DFT results

HSE06+D3 run on Zr2PtS6 in #162, -1% (0001) biaxial strain finished: volume = 21.9 Å³/atom
r2SCAN meta-GGA run on PdCu2Te6 in P-31m, +0.5% biaxial strain in the (0001) plane finished: volume = 24.2 Å³/atom
r2SCAN meta-GGA run on HgPbZn2Te4 in #12 finished: volume = 27.3 Å³/atom
r2SCAN meta-GGA run on CdPb3Zn4Se8 in #156 finished: volume = 28.6 Å³/atom
GAM run on SnC in #160 finished: volume = 16.6 Å³/atom
SevenNet-l3i5 (machine-learned potential) run on Y4PtGa3 in #44 finished: volume = 23.8 Å³/atom
DFT (PBEsol) run on TiMnV4Mo2 in Pmmn, -1.6% biaxial strain in the (001) plane finished: volume = 13.4 Å³/atom
MACE-MPA-0 (machine-learned potential) run on LaLuP2 in R-3m finished: volume = 24.1 Å³/atom
r2SCAN+D3(BJ) run on 1T-PdSe2 in #164, starting from the C2/m structure finished: volume = 19.7 Å³/atom; vs measured: PdSe2 (Pbca): volume = 21.20 Å³/atom (diffraction)
DFT (PBEsol) run on WAl12 in #204 finished: volume = 16.5 Å³/atom
rMS-RPBEl run on Y2BiN2 in I4/mmm finished: volume = 22.8 Å³/atom
PET-MAD-S 1.6 (machine-learned potential) run on Sr3Cd2P4 in #12 finished: volume = 24.8 Å³/atom
PBEsol+D3 run on Ga2SiSe in #122 finished: volume = 22.9 Å³/atom
HSE06 hybrid DFT run on Rb2CdSi in #63 finished: volume = 37.6 Å³/atom
r2SCAN meta-GGA run on Hf4AlC2Te in P-6m2 finished: volume = 17.0 Å³/atom
r2SCAN meta-GGA run on Ir4CuAl3 in #47 finished: volume = 13.3 Å³/atom
SOGGA run on HfZr2CoNi2Al3 in #38, +1% (001) biaxial strain finished: volume = 15.5 Å³/atom
MACE-MPA-0+D3(BJ) (machine-learned potential) run on InSbS3 in #156 finished: volume = 23.1 Å³/atom
DFT (PBEsol) run on Ti2Cu3Ni in #65 finished: volume = 12.7 Å³/atom
PET-OMat-S (machine-learned potential) run on La2Sb in #139, +2.4% (001) biaxial strain finished: volume = 33.9 Å³/atom; vs measured: unstrained La2Sb (I4/mmm): volume = 32.32 Å³/atom (diffraction)
r2SCAN meta-GGA run on LiAlO2 in #194, pressurized to 8 GPa finished: volume = 9.3 Å³/atom; vs measured: LiAlO2 (P41212) at ambient pressure: volume = 10.52 Å³/atom (diffraction)
DFT (PBEsol) run on SrCuSe2 in #63, +2.4% (001) biaxial strain finished: volume = 26.3 Å³/atom
r2SCAN meta-GGA run on In2Al4As5P in P3m1 finished: volume = 24.2 Å³/atom
SevenNet-l3i5 (machine-learned potential) run on GaAl3P2As2 in #5 finished: volume = 22.0 Å³/atom
PET-MAD-S 1.6 (machine-learned potential) run on Nb3Mo13 in #38 finished: volume = 16.1 Å³/atom
r2SCAN meta-GGA run on Sn3Mg2Se2Te3 in #71, +0.75% (001) biaxial strain finished: volume = 28.4 Å³/atom
r2SCAN meta-GGA run on LaCe2Sn3Bi6 in #12, +3% strain applied along the [010] axis finished: volume = 29.5 Å³/atom
HSE06 hybrid DFT run on RePd5 in #65 finished: volume = 14.7 Å³/atom
PET-OMat-S (machine-learned potential) run on Al2PAs in R-3m finished: volume = 23.0 Å³/atom
HSE06 hybrid DFT run on stannite Cu2HgSiTe4, +2% strain applied along the [100] axis finished: volume = 28.3 Å³/atom
MACE-MPA-0 (machine-learned potential) run on AlB3NP3 in Pm finished: volume = 11.7 Å³/atom
r2SCAN+rVV10 run on C5H4N2O3S2 in P-1 finished: volume = 10.6 Å³/atom; vs measured: volume = 11.38 Å³/atom (293 K, diffraction)